DFT results

Q: What does DFT (r2SCAN) give for GeLi2Se4Sr (I-42m) (0.5 GPa)?
A: The mean atomic volume is 24.0 Å³ per atom.

Task: estimate the BLYP result for As4CaCu5 (P-3m1).
Answer: mean atomic volume 18.9 Å³ per atom

Q: What does hybrid DFT (HSE06) give for CdMg3Se4 (Pmm2)?
A: The mean atomic volume is 26.9 Å³ per atom.

Task: estimate the CHGNet 0.3.0 (machine-learned potential) result for Co8Fe2NbW (P-4m2) (under biaxial strain of +1.5% in the (100) plane).
Answer: mean atomic volume 12.1 Å³ per atom

Q: What does rVV10 give for Cl10H6Pb4Si4 (P-1) (1.5 GPa)?
A: The mean atomic volume is 22.2 Å³ per atom.

Q: What does Stillinger-Weber (force field) give for Zn4S3Te (Pm)?
A: The mean atomic volume is 22.2 Å³ per atom.

Task: estimate the PET-OMat-S (machine-learned potential) result for SrBaAs (I4/mmm).
Answer: mean atomic volume 35.7 Å³ per atom

When TaTe2 (C2/m) is measured, the volume is 26.32 Å³/atom (diffraction).
Q: What does rev-vdW-DF2 give for 1T-TaTe2 (P-3m1)?
A: The mean atomic volume is 26.9 Å³ per atom.

In the lab, Te (P3221) shows a volume of 33.77 Å³/atom (diffraction).
Task: estimate the hybrid DFT (HSE06) result for trigonal Te (remark: doubtful: it relaxed to a cell whose proportions differ from the given one's by over 8%).
Answer: mean atomic volume 36.5 Å³ per atom

Task: estimate the DFT (PBEsol) result for Cd2Sn2SiO8 (C2/m) (at 10 GPa).
Answer: mean atomic volume 11.1 Å³ per atom

Task: estimate the DFT (r2SCAN) result for Nb5Ag2 (I4/mmm) (+2.4% biaxial strain in the (110) plane).
Answer: mean atomic volume 18.2 Å³ per atom

Task: estimate the Stillinger-Weber (force field) result for Cd2Se3TeZn2 (C2) (under biaxial strain of +0.5% in the (001) plane).
Answer: mean atomic volume 26.7 Å³ per atom